CHGNet 0.3.0 (machine-learned potential) gives CdMgS2 (Cmc21) a V/N of 23.0 A^3/atom.
DFT (r2SCAN) predicts that Nb3Ru4In intermetallic (R-3m, #166) (+0.75% biaxial strain in the (0001) plane) has a V/N of 16.0 A^3/atom.
optB86b-vdW predicts that USn (R-3m) has a V/N of 23.3 A^3/atom.
Experimentally, SnO2 (P42/mnm) has a volume of 11.92 Å³/atom (diffraction). MACE-MPA-0 (machine-learned potential) gives SnO2 (C2/m) a V/N of 13.3 A^3/atom.
DFT-PBEsol gives Na2AgF3 (P-3m1) a V/N of 13.0 A^3/atom.
HSE06+D3 predicts that CH4N2O (Pnma, #62) (at 6 GPa) has a V/N of 6.6 A^3/atom.
DFT-PBEsol gives InGaAlN3 (indium gallium aluminum nitride) (P-4m2, #115) (Pmm2 order with 40% unlike pairs) (remark: doubtful: a label or description may not fit the structure that was computed) a V/N of 12.3 A^3/atom.
DFT (r2SCAN) predicts that RhNi (I41/amd) has a V/N of 12.2 A^3/atom.
PET-MAD-S 1.6 (machine-learned potential) gives Hf2GaAl3 (R-3m) a V/N of 16.8 A^3/atom.
EAM (force field) gives Mo2Co3Al intermetallic (Cmmm, #65) (at 2 GPa) (remark: doubtful: it relaxed to a cell whose proportions differ from the given one's by over 8%) a V/N of 13.4 A^3/atom.
DFT (r2SCAN) predicts that PtCuO2 (R-3m) has a V/N of 11.0 A^3/atom.
PET-OMat-S (machine-learned potential) predicts that Mg3Hg2STe4 (R3m) (+1% uniaxial strain along [1-100]) has a V/N of 33.2 A^3/atom.